Simulation summary

crystal & space group & system & method & remark & result & experiment \\
\hline
Nb3TeCl7 & P-3m1 & isolated sheet, 1L nanosheet & HSE06+D3(BJ) & doubtful & EA 4.38 eV & - \\
ordered InGaS1.5Se1.5 & Cm & V_{In}[0] (5-fold site), 30-atom cell, chemical potentials of the pure elements & LDA & doubtful: it includes the strain energy of another functional's geometry & defect formation energy 2.39 eV & - \\
wolframite indium tantalate & - & La_{Ta}, substituted fraction x = 1/4 & r2SCANh & - & calculated largest spacing between adjacent energy levels near the Fermi level 3.843 eV; net magnetic moment of the simulation cell (spin only) 2 μ_B; maximum site-projected spin moment 0.415 μ_B & - \\
potassium hexabromoiridate(IV) & C2/m & (001) face, 5.9 Å thin film & LDA & - & net spin moment 0.10 Bohr magnetons per atom & - \\
beta-Cr2N & P-31m & As substituting for N (site 1 of 2), 11.1% As & optB88-vdW & - & near-Fermi-level density of states (DOS, window half-width ≈ 0.4 eV) 0.952 states/eV per atom & - \\
Ba-Pt-Ga compound Ba2Pt3Ga & Pmm2 & V_{Pt}[0] (next to 3 Pt), 24-site supercell & HSE06 & - & near-Fermi-level density of states (DOS, window half-width ≈ 0.4 eV) 0.355 states/eV per atom & - \\
scheelite lanthanum niobate & - & Re_{Nb}, substituted fraction x = 1/8 & r2SCAN & - & calculated largest spacing between adjacent energy levels near the Fermi level 2.479 eV; calculated gap between the highest occupied and lowest unoccupied levels 1.287 eV & LaNbO4 (C2/c): optical gap = 4.35 eV (from a fit that allows for excitons, at an unstated temperature, by diffuse reflectance, on a powder) \\
indium gallium antimonide (In4Ga3Sb7) & Imm2 & V_{Ga}[0] (site 3 of 3), 28-atom cell, chemical potentials of the pure elements & HSE06 & doubtful: it includes the strain energy of another functional's geometry & defect formation energy 3.00 eV & - \\
sodium indium oxide (Na5InO4) & Pmmn & (010) face, 11.4 Å thin film & PBEsol+D3(BJ) & - & IP 3.28 eV & - \\
rock-salt lanthanum monosulfide & Fm-3m & V_{La}[0], 32-atom simulation cell, S-rich chemical potentials & PBEsol & - & defect formation energy -1.61 eV & - \\
β-tellurium monoiodide & - & I_{Te}[0] (3-fold site), 24-site supercell & r2SCAN+D3(BJ) & - & average displacement of first-nearest-neighbor atoms away from the defect site 0.291 Å; maximum host-atom displacement 0.519 Å & - \\
Ru-Pt compound RuPt & P4/mmm & - & r2SCAN-L & - & volume 14.7 Å³/atom & - \\
hafnium copper arsenide (Hf2CuAs4) & P-4m2 & - & r2SCAN & - & near-Fermi-level density of states (DOS, window half-width ≈ 0.4 eV) 0.204 states/eV per atom & - \\
ordered TaMoSe3.5Te0.5 & Pm & - & r2SCAN & - & near-Fermi-level density of states (DOS, window half-width ≈ 0.4 eV) 0.535 states/eV per atom & - \\
BaAlSiF & P4/nmm & - & r2SCAN & - & formation energy per atom -1.82 eV atom⁻¹ & - \\
calcium lanthanum telluride (CaLa2Te3) & P-3m1 & La_{Ca}[0], 24-site supercell & v2-sregTM & - & near-Fermi-level density of states (DOS, window half-width ≈ 0.4 eV) 0.558 states/eV per atom & - \\